Simulation summary

We ran DFT-r2SCAN on rock-salt yttrium mononitride ((001)-plane biaxial strain: +1.6%) and found that its mean atomic volume is 15.0 Å3/atom. Experiment gives unstrained YN (Fm-3m) a volume of 14.50 Å³/atom (diffraction).
We ran SevenNet-0 (machine-learned potential) on the tungsten titanium vanadium oxide WTi₂VO₈ (C222, No. 21) (+3.6% uniaxial strain parallel to [010]) (remark: doubtful: it relaxed to a cell whose proportions differ from the given one's by over 8%) and found that its energy difference ΔE with respect to the unstrained lattice is 4.681 meV per atom and its σ (uniaxial, tension positive) is 3.454 GPa.
We ran PBE+D3(BJ) on hexagonal gallium(II) sulfide ((0001)-plane biaxial strain: +3%) and found that its mean atomic volume is 22.5 Å3/atom. Experimentally, unstrained GaS (P63/mmc) has a volume of 21.57 Å³/atom (diffraction).
We ran DFT-PBEsol on the hafnium zirconium titanium selenide Hf₂ZrTiSe₈ (I4̄2m, No. 121) and found that its mass per unit volume is 6.827 g/cm^3, its ⟨d_NN⟩ is 2.552 angstrom, its lattice constant a is 6.412 angstrom, its cell length c is 13.35 angstrom and its average first-shell bond length around the Se site is 2.612 angstrom.
When Ti3O4Te2 (P-3m1) is calculated with DFT (LDA), the mean density of states in a window of roughly ±0.2 eV centred on E_F is 0.547 states/eV per atom.
We ran LAK on the rubidium platinum carbide Rb₂PtC₂ (P3̄m1, No. 164) and found that its mean atomic volume is 26.8 Å3/atom. When Rb2PtC2 (P-3m1) is measured, the volume is 26.08 Å³/atom (diffraction).
When C₃Ge₂PbSi₄ (P3m1, No. 156) is calculated with rev-vdW-DF2, the E_form is 0.13 eV atom⁻¹.
When Nb3WMo3 (R3m) (+3% biaxial strain in the (0001) plane) is calculated with DFT-PBEsol, the mean density of states in a window of roughly ±0.2 eV centred on E_F is 0.774 states/eV per atom, the energy difference ΔE with respect to the unstrained lattice is 27.04 meV per atom and the average in-plane stress (σ_xx + σ_yy)/2 (tensile > 0) is 8.830 GPa.
We ran DFT-r2SCAN on the cobalt tungsten phosphide CoWP (Pnma, No. 62) (-1% uniaxial strain parallel to [010]) and found that its mean atomic volume is 11.9 Å3/atom.
When Cl₂K₂Na₂O (I4/mmm, No. 139) is calculated with SevenNet-l3i5 (machine-learned potential), the Voigt–Reuss–Hill shear modulus is 8.00 GPa, the VRH-averaged elastic modulus E is 20.87 GPa, the C11 is 31.00 GPa, the C12 is 4.79 GPa, the C13 is 12.52 GPa and the C33 is 45.34 GPa.
When tetragonal BTO (-1% uniaxial strain parallel to [001]) is calculated with MACE-MPA-0 (machine-learned potential), the mean atomic volume is 13.4 Å3/atom. When unstrained BaTiO3 (P4mm) is measured, the volume is 12.85 Å³/atom (diffraction).
When K3HoV2Se8 (P21) is calculated with DFT-PBE (remark: 4f levels left out), the calculated band gap on the k-point mesh, which may exceed the true gap (0 if below 0.1 eV) is 0.66 eV.
When the nickel tin arsenide NiSnAs₂ (R3m, No. 160) (+2% uniaxial strain parallel to [112̄0]) is calculated with DFT-r2SCAN, the mean density of states in a window of roughly ±0.2 eV centred on E_F is 0.629 states/eV per atom and the average electron speed at the Fermi level is 5.212 10⁵ m/s.
We ran DFT-PBEsol on Pb2MoWO8 (I-4) (-1% uniaxial strain along [110]) and found that its energy difference ΔE with respect to the unstrained lattice is 0.463 meV per atom and its σ (uniaxial, tension positive) is -0.899 GPa.
When a sheet of tungsten molybdenum sulfide WMoS₄ (same cell size and shape as WMoSe₄) is calculated with DFT-PBEsol, the ionization potential is 5.62 eV.
We ran DFT-PBE on PtFe₅ intermetallic (C2/m, No. 12) (same cell size and shape as PtNi₅) (remark: doubtful) and found that its DOS at E_F is 1.327 states/eV per atom.